Simulation summary

crystal  space group  case  lab value  method  remark  result
Bi₃Se₄  R3̄m, rhombohedral  P substitutional on Se (6-fold site), 25% P  -  revTPSS  -  density of states within about 0.4 eV of the Fermi level 0.031 states/eV per atom
rock-salt LiCl  Fm-3m  -  -  GGA-PBE  -  highest zone-centre vibration of the computed cell 210.4 cm⁻¹
ZnIn₂S₄  -  neutral Zn vacancy defect in a sheet, 28-atom cell  -  PW91  doubtful  work function 6.9 eV
vacancy-ordered double perovskite Rb2HfCl6  Fm-3m  -  -  r²SCAN  -  volume 29 Å³ per atom
Al4PAs3  Amm2  neutral As vacancy (site 2 of 2), 32-atom cell  -  GGA-PBEsol  -  mean outward shift of the defect site's first shell of neighbours -0.294 Å; largest shift of a host atom 0.332 Å
Sc4AlInN6  C2/m  (010) surface, 9.4 Å film  -  GGA-PBEsol  -  calculated smallest direct gap 0.960 eV
TaCr₄NbC₆  Pmmm, orthorhombic  -  -  PET-OMat-S (machine-learned potential)  -  volume 10 Å³ per atom
MnFeSSe  Pmm2, orthorhombic  two-dimensional structure, 1 layer  -  HSEsol  -  calculated band gap 0.0 eV
Ru₂Al₃(001) slab  I4/mmm, tetragonal  14.3 Å film  -  GGA-PBE  -  surface energy 1.3 J/m²
SnGeSb2Se2Te3  Cm  Pb substituting for Sb (next to 2 Se and 4 Te), 25% Pb  -  SCAN  -  calculated widest gap near the Fermi level 0.304 eV; calculated gap between filled and empty levels 0.000 eV
rock-salt SnTe  -  Pb substitutional on Sn, 1 in 16  undoped SnTe (rock salt, Fm-3m): band gap 0.18 eV  HSE  -  calculated widest gap near the Fermi level 0.265 eV; calculated gap between filled and empty levels 0.265 eV
Na2AgIn3S6  C2/m  -  -  RPBE  -  calculated widest gap near the Fermi level 0.991 eV; calculated gap between filled and empty levels 0.991 eV
fluorite-type PtAl₂(111) slab  Fm3̄m, cubic  13.6 Å film  -  PBEsol+SOC  -  work function 4.3 eV
Ga4SeS3  Pm  neutral Ga interstitial, 32-atom cell  -  PBE+D3(BJ)  doubtful: the moment doesn't fit the electron count, so bands are partly filled on this k-mesh  calculated widest gap near the Fermi level 0.602 eV; calculated gap between filled and empty levels 0.000 eV
chalcopyrite ZnSiAs₂  -  Al substitutional on Si, 1 in 8  -  GGA-PBEsol  -  substitution energy 0.0 eV
Ga4Al2As3NP2  C2  -  -  PET-OMAD-S (machine-learned potential)  -  volume 19 Å³ per atom
Ca₃BN₃  P4/mmm, tetragonal  -  -  GGA-PBEsol  -  formation energy -1.1 eV per atom
CdCl₂  R3̄m, rhombohedral  two-dimensional structure, 1 layer  -  PBE+D3(BJ)  -  electron effective mass 0.47 electron masses
MnBi₂Se₂Te₂  R3m, rhombohedral  two-dimensional structure, 1 layer  -  DFT-LDA  doubtful  electron affinity 4.7 eV
HgZnSeTe  P3m1, trigonal  -  -  Stillinger-Weber (force field)  -  shear modulus (Hill average) 20.72 GPa; Young's modulus (Hill average) 55.04 GPa; elastic constant C11 78.54 GPa; elastic constant C12 39.67 GPa; elastic constant C13 38.27 GPa; elastic constant C33 91.98 GPa
beta1-NiZn  P4/mmm, tetragonal  -  -  PW91  -  density of states within about 0.2 eV of the Fermi level 0.295 states/eV per atom
BiSbSeTe2  R3m  sheet, 1 layer  -  RPBE+D3  -  ionization energy 5.1 eV
Na₂Li₄CdCl₈  I4/mmm, tetragonal  -  -  PBEsol+D3(BJ)  -  volume 19 Å³ per atom
Li₅Mg  P6̄2m, hexagonal  -  -  r²SCAN  -  calculated band gap 0.0 eV
In3GaTeSe3  P3m1  S substituting for Te, 1 in 4  -  revPBE+D3(BJ)  doubtful: it includes the strain energy of another functional's geometry  substitution energy -1.0 eV
TiVSi4  Amm2  (010) surface, 6.9 Å film  -  WC  -  density of states within about 0.2 eV of the Fermi level 0.502 states/eV per atom
α-Fe  -  -  volume 11.78 Å³/atom (diffraction)  GGA-PBEsol  -  volume 11 Å³ per atom
WMoGeSi3  P4mm  neutral Ge-on-Mo antisite, 24-atom cell  -  GGA-PBEsol  -  density of states within about 0.4 eV of the Fermi level 0.301 states/eV per atom
YCl  R-3m  sheet, 1 layer  -  r2SCAN+D3(BJ)  -  cleavage energy 0.2 J/m²
Ni₂Pt₆GeSi₃  Pm, monoclinic  -  -  DFT-LDA  -  formation energy -0.5 eV per atom
B₅N₃As₂  R3m, rhombohedral  neutral B-on-As antisite (site 2 of 2), 40-atom cell  -  GGA-PBEsol  -  mean outward shift of the defect site's first shell of neighbours -0.244 Å; largest shift of a host atom 0.251 Å
ordered ZnS₀.₇₅Se₀.₂₅  Pmm2, orthorhombic  As substitutional on Se, 1 in 4  -  GGA-PBEsol  doubtful: the moment doesn't fit the electron count, so bands are partly filled on this k-mesh  net spin moment of the cell 0.733 μB; largest spin moment on one atom 0.151 μB